| Formula | Symmetry | Case | Functional | Result | expt. |
|---|---|---|---|---|---|
| ScIn2Al3N6 | Cm | Al-site Hg (site 2 of 3), 1 in 9 | r2SCAN meta-GGA | total magnetization of the cell 0.999 Bohr magnetons; highest spin magnetic moment among all atomic sites 0.283 Bohr magnetons | - |
| K5H3F2 (010) surface | C2/m | 7.7 Å film | HSE06 hybrid DFT | E_vac − E_CBM 0.73 eV | - |
| Ca6Zn5Ga | C2/m | Zn-site Al (site 2 of 3), 1 in 15 | HSE06 hybrid DFT | ΔE_sub -0.08 eV | - |
| InGaZnO4 | R3m | Ga-site Rh, 1 in 4 | r2SCAN meta-GGA | lattice constant a 3.341 Å; unit-cell edge length c 25.71 Å; ⟨d⟩ from the doped site to its 5 NNs 2.025 Å; volumetric strain based on volume per atom 1.618 % | - |
| Bi3Sb2Se2 | P-1 | - | DFT (PBEsol) | density of states within about 0.4 eV of the Fermi energy 0.331 states/eV per atom | - |
| orthorhombic perovskite MgTiO3 | Pnma | - | r2SCAN meta-GGA | mean atomic volume 9.8 Å³ per atom | MgTiO3 (R-3): volume 10.25 Å³/atom (diffraction) |
| CsSbF4 | C2 | (100) surface, 11.3 Å film | DFT (PBEsol) | ionization potential (IP) 6.69 eV | - |
| InGa3Se2S2 | P-3m1 | Ga-site Al (next to 1 Ga and 3 Se), 1 in 18 | r²SCAN+D3(BJ) | ΔE_sub -0.32 eV | - |